DFT-r2SCAN run on K3AgO [Pm-3m, no. 221] finished: cell volume per atom = 29.6 Å^3/atom
DFT-r2SCAN run on K5BiO4 [Cm, no. 8] finished: cell volume per atom = 22.8 Å^3/atom
DFT-r2SCAN run on Li2AuSb [F-43m, no. 216] finished: cell volume per atom = 17.6 Å^3/atom; vs experimental value: volume = 16.71 Å³/atom (diffraction)
DFT-PBE run on AuIrF7 [Imma] finished: cell volume per atom = 21.9 Å^3/atom
DFT-PBEsol run on Ti2V [P6_3/mmc, no. 194] finished: cell volume per atom = 15.3 Å^3/atom
DFT-r2SCAN run on BaPd2Ag3 [P6/mmm, no. 191] finished: cell volume per atom = 21.0 Å^3/atom
DFT-PBE run on TbCo4B4 [P4_2/nmc, no. 137] finished: cell volume per atom = 9.7 Å^3/atom
DFT-r2SCAN run on Tl2TiCl5 [Cmmm, no. 65] finished: cell volume per atom = 29.9 Å^3/atom
HSEsol run on KAuTe2 [P4/mbm] finished: cell volume per atom = 33.0 Å^3/atom
r²SCAN+U run on Cu2CrVO4 [P2/m, no. 10] finished: cell volume per atom = 11.1 Å^3/atom
DFT-r2SCAN run on CrFeNi2 [P4_2/mmc, no. 131] finished: cell volume per atom = 11.4 Å^3/atom
DFT-HSE06 run on RbCdClF2 [P4mm, no. 99] finished: cell volume per atom = 23.5 Å^3/atom
r²SCAN+rVV10 run on K2PdClF3 [Amm2, no. 38] finished: cell volume per atom = 19.0 Å^3/atom
DFT-r2SCAN run on LiNiMnO4 [Imma, no. 74] finished: cell volume per atom = 9.4 Å^3/atom
DFT-r2SCAN run on LaMnZnGe2 [I-4m2, no. 119] finished: cell volume per atom = 19.7 Å^3/atom
DFT-r2SCAN run on Li5Cu3Re8O32 [P2/m] finished: cell volume per atom = 13.4 Å^3/atom
r²SCAN+rVV10 run on NiMnO2 [R-3m, no. 166] finished: cell volume per atom = 9.7 Å^3/atom
r²SCAN+rVV10 run on Ac2GeI2 [R-3m, no. 166] finished: cell volume per atom = 41.2 Å^3/atom
DFT-r2SCAN run on Ni3GaAl [R-3m, no. 166] finished: cell volume per atom = 11.5 Å^3/atom
DFT-r2SCAN run on (SeCl3)(SO3Cl) [P-3, no. 147] finished: cell volume per atom = 23.8 Å^3/atom
DFT-r2SCAN run on johachidolite CaAlB3O7 finished: cell volume per atom = 8.5 Å^3/atom; vs experimental value: volume = 8.51 Å³/atom (diffraction)
DFT-PBE run on LaAsS [Pnma, no. 62] finished: cell volume per atom = 24.1 Å^3/atom
r²SCAN+U+rVV10 run on K2NiCoCl6 [P4/mmm, no. 123] finished: cell volume per atom = 22.5 Å^3/atom
DFT-r2SCAN run on K2TeI6 [I4/m, no. 87] finished: cell volume per atom = 43.4 Å^3/atom